Simulation summary

We ran DFT (PBEsol) on B2 cesium chloride (+1.5% biaxial strain in the (001) plane, other dimensions held) and found that its ⟨ε_∞⟩ is 2.916, its n_∞ (orientational average) is 1.708 and its birefringence (n_e − n_o) is -0.003. When unstrained CsCl (Pm-3m) is measured, the electronic permittivity is 2.62 (optical frequencies). When unstrained CsCl (cubic, Pm-3m) is measured, the refractive index is 1.6418 (at 589 nm, 298 K).
When SrZnAsF (space group P4/nmm, no. 129) is calculated with DFT (PBEsol) (remark: doubtful), the ⟨ε_∞⟩ is 8.570 and the n_∞ (orientational average) is 2.928.
When zinc blende scandium mononitride (space group F-43m, no. 216) (at 4.5 GPa) is calculated with DFT (PBE), the ⟨ε_∞⟩ is 6.638. Experiment gives ScN (Fm-3m) an electronic permittivity of 8.3 (film, spectroscopic ellipsometry).
When GeZr2O6 (space group C222) is calculated with DFT (PBE), the ⟨ε_∞⟩ is 2.759 and the n_∞ (orientational average) is 1.661.
We ran DFT (PBEsol) on InGa3P4 (space group R3m) (+3% biaxial strain in the (0001) plane, other dimensions held) (remark: doubtful) and found that its ⟨ε_∞⟩ is 11.95 and its n_∞ (orientational average) is 3.457.
When Tl3AsSe2S (space group Cm) (+1.6% uniaxial strain along [001], other dimensions held) is calculated with DFT (PBE) (remark: doubtful), the ⟨ε_∞⟩ is 9.318 and the n_∞ (orientational average) is 3.053.
We ran DFT (PBE) on K2CuAs (potassium copper arsenide) (space group Cmcm, no. 63) (at 3 GPa) (remark: doubtful) and found that its ⟨ε_∞⟩ is 6.853 and its n_∞ (orientational average) is 2.618.
When cubic aluminum antimonide is calculated with DFT (PBEsol), the ⟨ε_∞⟩ is 11.94, the n_∞ (orientational average) is 3.455 and the birefringence (n_e − n_o) is 0.000. Experimentally, it has an electronic permittivity of 10.24 (cubic) and a refractive index of 3.18.
We ran PBE+D3 on alpha-LiAlO2 (space group R-3m) (+1% biaxial strain in the (0001) plane) and found that its ⟨ε_∞⟩ is 3.106.
When Rb4Br3Cl (space group Im-3m, no. 229) (on the lattice of Cs4Br3Cl) is calculated with r2SCAN+D4, the ⟨ε_∞⟩ is 2.517, the n_∞ (orientational average) is 1.586 and the birefringence (n_e − n_o) is 0.000.
We ran DFT (PBE) on InBN2 (space group R3m) (remark: doubtful) and found that its ⟨ε_∞⟩ is 8.181 and its n_∞ (orientational average) is 2.860.
When monoclinic sodium hydroxide (-2% biaxial strain in the (001) plane) is calculated with PBE+D4, the ⟨ε_∞⟩ is 2.395 and the n_∞ (orientational average) is 1.548. When unstrained NaOH (orthorhombic, Cmcm) is measured, the refractive index is 1.457 (at 589 nm, least principal value).
When anti-K2NiF4-type Sr4Sb2O (+6.75% shear strain between [100] and [001]) is calculated with DFT (PBEsol) (remark: doubtful), the ⟨ε_∞⟩ is 9.695 and the n_∞ (orientational average) is 3.114.
When BSb (space group P63mc) is calculated with DFT (PBE), the ⟨ε_∞⟩ is 10.94 and the n_∞ (orientational average) is 3.307.
When Y5GaN6 (space group P-6m2) is calculated with DFT (PBEsol) (remark: doubtful), the ⟨ε_∞⟩ is 7.564 and the n_∞ (orientational average) is 2.750.
When K5AgSe3 (potassium silver selenide) (space group P-62m, no. 189) (-0.75% biaxial strain in the (0001) plane) is calculated with DFT (PBEsol) (remark: doubtful), the ⟨ε_∞⟩ is 4.339 and the n_∞ (orientational average) is 2.083.
When MoSSe (space group P-6m2) (-0.8% biaxial strain in the (0001) plane) is calculated with PBE+D3(BJ) (remark: doubtful), the ⟨ε_∞⟩ is 13.78.
When zinc blende ZnSe (space group F-43m, no. 216) is calculated with DFT (PBEsol) (remark: doubtful), the ⟨ε_∞⟩ is 7.429 and the n_∞ (orientational average) is 2.726. In experiments on it, the electronic permittivity is 5.75 (zinc blende) and the refractive index is 2.6 (cubic, single crystal, at 633 nm).
We ran DFT (PBEsol) on w-boron nitride and found that its ⟨ε_∞⟩ is 4.657, its n_∞ (orientational average) is 2.158 and its birefringence (n_e − n_o) is 0.039. As measured, BN (F-43m) has an electronic permittivity of 4.5. As measured, BN (cubic (zincblende), F-43m) has a refractive index of 2.117 (at 589 nm, 300 K). As measured, BN (hexagonal layered (hBN), P63/mmc) has a size of the birefringence of 0.9 (single crystal, at 250 nm, optically negative, imaging spectroscopic ellipsometry).
When WMoSe4 (space group P-6m2) (+2.4% biaxial strain in the (0001) plane, other dimensions held) is calculated with PBE+D3(BJ) (remark: doubtful), the ⟨ε_∞⟩ is 13.79 and the n_∞ (orientational average) is 3.714.
When lithium orthotantalate (space group Pmn2_1, no. 31) is calculated with PBEsol+D3(BJ), the ⟨ε_∞⟩ is 3.188 and the n_∞ (orientational average) is 1.785.
We ran DFT (PBE) on MgZn3O4 (magnesium zinc oxide) (space group P3m1, no. 156) (+1% biaxial strain in the (0001) plane, other dimensions held) (remark: doubtful) and found that its ⟨ε_∞⟩ is 4.489.
We ran DFT (LDA) on Zn4Te3Se (space group P-43m) (remark: doubtful) and found that its ⟨ε_∞⟩ is 8.975 and its n_∞ (orientational average) is 2.996.
When zinc blende boron phosphide (space group F-43m, no. 216) is calculated with DFT (r2SCAN), the ⟨ε_∞⟩ is 8.742, the n_∞ (orientational average) is 2.957 and the birefringence (n_e − n_o) is 0.000. Experiment gives BP (F-43m) an electronic permittivity of 8.2 (zinc-blende) and a refractive index of 3.3 (at 496 nm, 298 K, Brewster angle).
When Al4AsSb3 (space group P-4m2, no. 115) is calculated with DFT (PBE) (remark: doubtful), the ⟨ε_∞⟩ is 11.95.
We ran PBE+D3 on silicon dioxide (space group I4_1/amd, no. 141) and found that its ⟨ε_∞⟩ is 3.264, its n_∞ (orientational average) is 1.807 and its birefringence (n_e − n_o) is 0.019. In experiments on SiO2 (amorphous, fused quartz), the refractive index is 1.46 (visible). In experiments on SiO2 (quartz (amethyst), P3121), the size of the birefringence is 0.009 (single crystal). In experiments on SiO2 (α-quartz, P3121), the electronic permittivity is 2.4.
We ran DFT (PBEsol) on AlIn3P4 (aluminum indium phosphide) (space group P-43m, no. 215) (+2% uniaxial strain along [110]) (remark: doubtful) and found that its ⟨ε_∞⟩ is 10.41 and its n_∞ (orientational average) is 3.227.
When LiCuS (lithium copper sulfide) (space group P6_3/mmc, no. 194) (+2% biaxial strain in the (0001) plane) is calculated with DFT (PBE) (remark: doubtful), the ⟨ε_∞⟩ is 8.839 and the n_∞ (orientational average) is 2.973.
When Sc3Al2GaN6 (space group C2/m) is calculated with DFT (PBEsol) (remark: doubtful), the ⟨ε_∞⟩ is 9.686.
When Zn4SSe3 (space group P-6m2, no. 187) is calculated with DFT (r2SCAN) (remark: doubtful), the ⟨ε_∞⟩ is 6.244 and the n_∞ (orientational average) is 2.499.
When AlBN2 (space group P-6m2) (at 2 GPa) is calculated with DFT (LDA), the ⟨ε_∞⟩ is 4.935.
We ran DFT (PBEsol) on Zr3Ge3N8 (space group Imm2, no. 44) (remark: doubtful) and found that its ⟨ε_∞⟩ is 9.446 and its n_∞ (orientational average) is 3.073.